First-principles data

At the DFT-r2SCAN level, Ti substituting for Y in YCo2Ga2 [Cmme] (1 in 6) shows an a of 5.687 Å, a unit-cell edge length b of 5.683 Å, a lattice constant c of 9.642 Å, an average bond length at the dopant site (16 nearest neighbors) of 3.084 Å and a relative change in volume per atom of -1.225 %.

According to DFT-r2SCAN, tetragonal HfTiNbSn (110) [P4mm] (9.9 Å thick layer) has an electronic density of states near the Fermi level (within about 0.2 eV) of 0.959 states/eV per atom.

At the DFT-PBEsol level, a neutral N interstitial in HfTiN2 [P63/mmc] (32-atom cell) shows an electronic density of states near the Fermi level (within about 0.4 eV) of 0.182 states/eV per atom.

According to BLYP, tetragonal Zr$_{2}$CoNiGe$_{2}$ [P$\bar{4}$m2] has an electronic density of states near the Fermi level (within about 0.4 eV) of 0.714 states/eV per atom, a spin polarisation near the Fermi level of -2.67 % and a maximum spin magnetic moment on a single atom of 0.386 μ_B.

According to DFT-HSE06, tetragonal Hf$_{3}$Cu (110) [P4/mmm] (6.6 Å thick layer) has a workfunction of 3.89 eV.

At the DFT-HSE06 level, orthorhombic MoBiO$_{4}$ (010) [Pnc2] (5.4 Å thick layer) (remark: doubtful: this k-mesh is coarse for a metal) shows an E$_{vac}$ − E$_{CBM}$ of 4.09 eV.

According to r2SCAN+rVV10, tetragonal Hf$_{2}$CrN$_{3}$ (001) [I4/mmm] (6.6 Å thick layer) has an electronic density of states near the Fermi level (within about 0.2 eV) of 0.264 states/eV per atom, a spin polarisation near the Fermi level of 8.14 % and a maximum spin magnetic moment on a single atom of 3.127 μ_B.

According to DFT-r2SCAN, orthorhombic Ru$_{2}$Zn$_{11}$In [Pmma] (pair in the middle configuration) has a minimum In–In separation of 3.743 Å.

At the AM05 level, a Pb-on-As substitution (PbAs) in trigonal BaLaNi$_{2}$As$_{2}$ [P$\bar{3}$m1] (site fraction 1/8) shows an electronic density of states near the Fermi level (within about 0.4 eV) of 0.748 states/eV per atom.

According to DFT-HSE06, orthorhombic WTi$_{3}$O$_{8}$ (001) [Immm] (10.0 Å thick layer) has a total magnetic moment per atom of 0.11 μ_B/atom.

At the DFT-HSE06 level, monoclinic Ca$_{2}$ScCu$_{9}$ [C2/m] shows a computed energy gap of 0.00 eV.

According to SG4, a neutral Cu vacancy in BaPd2Cu3 [P6/mmm] (36-atom cell) has an electronic density of states near the Fermi level (within about 0.4 eV) of 0.333 states/eV per atom.

At the MS0 level, ScAl4N5 [I-4m2] shows a computed widest DOS gap near the Fermi level E$_{F}$ of 3.172 eV and a computed gap between the highest occupied and lowest unoccupied levels of 3.172 eV. When Al0.8Sc0.2N (alloy, P63mc) is measured, the band gap is 5.0 eV (film, absorption edge from spectroscopic ellipsometry).

At the DFT-PBEsol level, Ta2W9Mo [P-3m1] shows a formation enthalpy of -0.07 eV/atom.

According to DFT-HSE06, tetragonal Cu$_{8}$Si (101) [I4/mmm] (13.1 Å thick layer) has an electronic density of states near the Fermi level (within about 0.2 eV) of 0.215 states/eV per atom.

At the r2SCAN+D3(BJ)-ATM level, the neutral Zn vacancy (VZn) (site 3 of 3) in tetragonal Ba$_{2}$Pt$_{3}$PdZn$_{4}$ [P$\bar{4}$m2] (supercell of 30 atoms) shows an electronic density of states near the Fermi level (within about 0.4 eV) of 0.282 states/eV per atom.